magnesium metatitanate (MgTiO3) [R32, #155] by SevenNet-0 (machine-learned potential) -> bulk modulus K 162 GPa; vs experiment: MgTiO3 (R-3): bulk modulus 161 GPa (single crystal, high-pressure single-crystal X-ray diffraction)
InGaAlP3 [P3m1, #156] by DFT-PBE -> a-axis length 3.996 Å, c-axis lattice parameter 9.821 Å
TaNbV2O10 [P4, #75] by PBEsol+U -> computed largest eigenvalue gap in the neighborhood of the Fermi level 1.921 eV, computed HOMO-LUMO gap 1.921 eV
ScNbN2Br2, sheet by DFT-PBEsol -> computed largest eigenvalue gap in the neighborhood of the Fermi level 0.780 eV, computed HOMO-LUMO gap 0.780 eV
CoCuAl [F-43m, #216] by DFT-r2SCAN -> a-axis length 5.541 Å
Al5NP4(100) slab [Imm2, #44], 7.5 Å thick film by DFT-PBE -> ionization energy 5.6 eV
AuCuSn2(11-20) slab [P-3m1, #164], 4.2 Å thick film by DFT-PBE -> N(E) within ~0.2 eV of EF 0.598 states/eV per atom
AlB2P3(110) slab [Cmc21, #36], 15.5 Å thick film by r²SCAN+D4 -> computed electronic band gap 1.1 eV
Mg3ZnO4 [Pm, #6], neutral missing O atom (v_O) (site 2 of 4), 32-atom host supercell, chemical potentials taken from the elemental phases by WC (remark: doubtful: it includes the strain energy of another functional's geometry) -> ΔEf 5.3 eV
Sb2Se3 [Pnma], sheet, 1 layer by PBE+D3 -> orientationally averaged effective hole mass (harmonic average) 0.598 m₀
Sr2Cu6P5(101) slab [I4/mmm, #139], 12.2 Å thick film by DFT-PBE -> ⟨dNN⟩ 2.456 Å, slab thickness between the outermost nuclei 11.56 Å, minimum distance between any two atoms 2.294 Å
PbSiGe2 [R3m], (11-20) surface, 4.2 Å film by DFT-PBEsol -> ionization energy 4.7 eV
InGa3Al2N6 [P3m1] by mBJ -> computed largest eigenvalue gap in the neighborhood of the Fermi level 2.146 eV, computed HOMO-LUMO gap 2.146 eV
PdAuPb4 [I422, #97] by DFT-r2SCAN -> density 12.54 g/cc, ⟨dNN⟩ 3.017 Å, a-axis length 7.139 Å, c-axis lattice parameter 5.883 Å, average distance from Pd to its 10 nearest neighbors 3.032 Å, average distance from Au to its 10 nearest neighbors 3.032 Å
In2Al2P3As [Cm, #8], with +0.5% equibiaxial strain parallel to (001) in the ordered crystal's frame by PBE0 -> computed largest eigenvalue gap in the neighborhood of the Fermi level 3.157 eV, computed HOMO-LUMO gap 3.157 eV
Cd2PCl [P3m1, #156], freestanding sheet, thickness 1 layer by PBE+D3(BJ) -> E_f -0.3 eV/atom